First-principles data

According to r2SCAN+rVV10, SnTe2 (P63mc) has a D(E) averaged from about 0.2 eV below to about 0.2 eV above E_F of 0.425 states/eV per atom.
According to LDA, cubic zirconium nitride has a D(E) averaged from about 0.2 eV below to about 0.2 eV above E_F of 0.323 states/eV per atom, an avg. Fermi velocity v_F of 10.43 10⁵ m/s, a G_H of 165.9 GPa, a Young's modulus (Voigt–Reuss–Hill average) of 416.6 GPa, an elastic constant C11 of 622.9 GPa and an elastic constant C12 of 114.3 GPa. As measured, it has a shear modulus of 160 GPa, a Young's modulus of 510 GPa (fcc), a C11 of 471 GPa (295 K, neutron scattering) and a C12 of 88 GPa (rock salt).
According to PBE, PdGe (palladium monogermanide) (P63/mmc) (started as NiAs type) has a D(E) averaged from about 0.2 eV below to about 0.2 eV above E_F of 0.406 states/eV per atom, an avg. Fermi velocity v_F of 8.271 10⁵ m/s and a total energy with respect to the Pnma structure of 96.44 meV/atom.
At the PBEsol level, a 2D form of ReMoWS6 (+1.2% uniaxial strain in its plane, at right angles to a shortest lattice vector) shows a D(E) averaged from about 0.2 eV below to about 0.2 eV above E_F of 0.480 states/eV per atom, an energy relative to the unstrained structure of 1.053 meV/atom and an in-plane uniaxial stress (+ tensile, − compressive) of 1.139 N/m.
According to PBE, Ti2HfN3 (I4/mmm) has a D(E) averaged from about 0.2 eV below to about 0.2 eV above E_F of 0.364 states/eV per atom.
According to PBE, wüstite (iron(II) oxide) (started as rocksalt) has a D(E) averaged from about 0.2 eV below to about 0.2 eV above E_F of 0.680 states/eV per atom, a spin polarisation near the Fermi level of -99.42 % and a maximum local spin moment of 3.618 Bohr magnetons. Measurements on it find an ordered moment of 4.03 μB (for Fe, for the composition Fe₀.₉₉O, at 8 K, by neutron diffraction, on a powder).
According to AM05, CsCl-type ruthenium aluminide has a D(E) averaged from about 0.2 eV below to about 0.2 eV above E_F of 0.790 states/eV per atom and an avg. Fermi velocity v_F of 5.592 10⁵ m/s.
According to PBE+D3, Ba3N (P63/mcm) (-1% uniaxial strain along [0001]) has a D(E) averaged from about 0.2 eV below to about 0.2 eV above E_F of 0.706 states/eV per atom, an energy relative to the unstrained structure of 0.649 meV/atom and a uniaxial stress (+ tensile, − compressive) of -0.517 GPa.